Calculated properties

With GGA-PBE, we obtain for TiMoN2 in C2/m (remark: doubtful: it includes the strain energy of another functional's geometry) an enthalpy of formation of -1.19 eV/atom.
With GGA-PBE, we obtain for GaAlSb2 in C2/m an enthalpy of formation of 0.04 eV/atom.
Calculations on orthorhombic Pd2Pt3Ni3 in Pmmm with GGA-PBEsol yield an enthalpy of formation of -0.03 eV/atom.
With vdW-DF-cx, we obtain for orthorhombic TiWSi4 in Amm2 an enthalpy of formation of -0.27 eV/atom.
With GGA-PBE, we obtain for trigonal VTa in P-3m1 an enthalpy of formation of 0.35 eV/atom.
With PW91, we obtain for tetragonal FeCo3PtNi3 in P4mm (remark: doubtful: it includes the strain energy of another functional's geometry) an enthalpy of formation of -0.04 eV/atom.
With DFT-LDA, we obtain for monoclinic ZrMoS4 in P2/m (remark: doubtful: it includes the strain energy of another functional's geometry) an enthalpy of formation of -1.12 eV/atom.
With PET-OMat-S (machine-learned potential), we obtain for tetragonal SrHg2As2 in I4/mmm an enthalpy of formation of -0.32 eV/atom.
With GGA-PBEsol, we obtain for tetragonal Cs2GeSnCl6 in P4/mmm an enthalpy of formation of -1.42 eV/atom.
With GGA-PBE, we obtain for HoRh3Ni3Si4 in P-6m2 an enthalpy of formation of -0.86 eV/atom.
With rev-vdW-DF2, we obtain for rhombohedral Sc2GeTe4 in R3m an enthalpy of formation of -0.87 eV/atom.
With GGA-PBE, we obtain for tetragonal Cd2HfSnO6 in P4/mmm an enthalpy of formation of -1.65 eV/atom.
With GGA-PBE, we obtain for orthorhombic VNiAs in Pnma an enthalpy of formation of -0.40 eV/atom.
With revPBE, we obtain for InGaSb2 in Cm (Cm order with 54% unlike pairs) (remark: doubtful: it includes the strain energy of another functional's geometry) an enthalpy of formation of -0.13 eV/atom.
With r²SCAN, we obtain for orthorhombic Ba3Ti2PbO9 in Cmmm (remark: doubtful: it includes the strain energy of another functional's geometry) an enthalpy of formation of -2.89 eV/atom.
With MACE-MPA-0 (machine-learned potential), we obtain for orthorhombic NbRuCuAl in Pmmm (remark: doubtful: it relaxed to a cell whose proportions differ from the given one's by over 8%) an enthalpy of formation of -0.24 eV/atom.
With GGA-PBE, we obtain for Sn6S5Se in P-3m1 an enthalpy of formation of -0.41 eV/atom.
With r²SCAN, we obtain for orthorhombic Ta10Ge3Si3 in Fmm2 (remark: doubtful: it includes the strain energy of another functional's geometry) an enthalpy of formation of -0.51 eV/atom.
Calculations on tetragonal Ca2GaTaO6 in I4/m with GGA-PBEsol yield an enthalpy of formation of -2.86 eV/atom.
Calculations on hexagonal SiS2 in P6_3/mmc with PET-MAD-S 1.6 (machine-learned potential) (remark: doubtful: it includes the strain energy of another functional's geometry) yield an enthalpy of formation of -0.15 eV/atom. In the lab, SiS2 (Ibam) shows a formation enthalpy of -250 kJ/mol (298 K, thermochemical tables).
With PBE+U, we obtain for orthorhombic EuCo2Ga3 in Cmcm an enthalpy of formation of -0.37 eV/atom.
Calculations on defect chalcopyrite ZnGa2Se4 with PET-OMAD-S (machine-learned potential) yield an enthalpy of formation of -0.62 eV/atom.
Calculations on ScTi6Nb in P-6m2 with GGA-PBE yield an enthalpy of formation of 0.06 eV/atom.
Calculations on monoclinic Ga4Al4Sb3As5 in Pm with RPBE (remark: doubtful: it includes the strain energy of another functional's geometry) yield an enthalpy of formation of -0.29 eV/atom.
Calculations on Ga2TeS in R-3m with revTPSS (remark: doubtful: it includes the strain energy of another functional's geometry) yield an enthalpy of formation of -0.25 eV/atom.
Calculations on monoclinic ZrTa2NbN4 in P2/m with GGA-PBEsol yield an enthalpy of formation of -1.34 eV/atom.
With PET-OMat-S (machine-learned potential), we obtain for FeSi-type PtAl an enthalpy of formation of -1.05 eV/atom. When it is measured, the formation enthalpy is -199.9 kJ/mol (quoted from the de Boer and Pretorius compilations).
With PET-MAD-S 1.6 (machine-learned potential), we obtain for trigonal Ag2ZnSiH8 in P3m1 an enthalpy of formation of 0.40 eV/atom.
Calculations on Pb4SSe3 in P4/mmm with GGA-PBEsol yield an enthalpy of formation of -0.53 eV/atom.
With optB88-vdW, we obtain for Pb2TiMoO6 in Fm-3m an enthalpy of formation of -2.33 eV/atom.
With PET-OMat-S (machine-learned potential), we obtain for trigonal TiMoS3Se in P3m1 (remark: doubtful: it includes the strain energy of another functional's geometry) an enthalpy of formation of -0.94 eV/atom.
Calculations on trigonal CdPbSeTe in P3m1 with GGA-PBEsol (remark: doubtful: it includes the strain energy of another functional's geometry) yield an enthalpy of formation of -0.28 eV/atom.